First-principles data

* Ge2 Se1 Te1, sheet: revPBE EA 3.2 eV
* 2H-niobium diselenide [P63/mmc], sheet, 1L: r²SCAN+D3(BJ) cleavage energy 0.5 J/m²
* layered hexagonal aluminum nitride (11-20) [P63/mmc], film 5.0 angstroms in thickness: LDA (remark: doubtful: it includes the strain energy of another functional's geometry) surface energy per unit area 2.4 J/m²
* In1 N2 Sc1 [R-3m], point defect Li_i^{0}, +1.6% biaxial strain in the (0001) plane (cubic {111}), 28-atom supercell, referenced to the pure elements: PBE (remark: doubtful: it includes the strain energy of another functional's geometry) E_f 3.1 eV
* stishovite (SiO2) [P42/mnm], (001) surface, 4.0 Å film: r²SCAN+rVV10 theoretical E_g 2.8 eV [experimental value: bulk SiO2 (P42/mnm): optical gap = 8.75 eV (single crystal, 290 K, optical absorption threshold)]
* Al2 As5 Ga4 P1 [P1]: r²SCAN reciprocal of the direction-averaged inverse hole effective mass 0.235 m_0, mixing energy relative to Ga2AlP3 and Ga2AlAs3 in the Cc structure 3.842 meV per atom
* Ge3 Si1 [P3m1]: HSE06 theoretical largest gap near E_F 0.708 eV, theoretical energy separation between the highest filled and lowest empty states 0.708 eV
* Al1 N1 W2 [P63/mmc]: PBE D(E) averaged from about 0.4 eV below to about 0.4 eV above E_F 0.563 states/eV per atom
* Cd1 Se2 Zn1 (11-20) [R3m], film 4.1 angstroms in thickness: PBEsol+D3(BJ) surface energy per unit area 0.6 J/m²
* Hf1 Zr1 [P-6m2], point defect Hf_Zr^{0}, 36 atoms/cell: r²SCAN D(E) averaged from about 0.4 eV below to about 0.4 eV above E_F 0.860 states/eV per atom
* Nb1 O5 Ta1 [Pm], point defect N_O (next to 2 Ta), substitution level 1/20: PBE (remark: doubtful: it includes the strain energy of another functional's geometry) ΔE_sub 5.3 eV
* B2 C2 Lu1 [P4/mbm]: r²SCAN atomic volume 10 Å³/atom [experimental value: volume = 9.76 Å³/atom (diffraction)]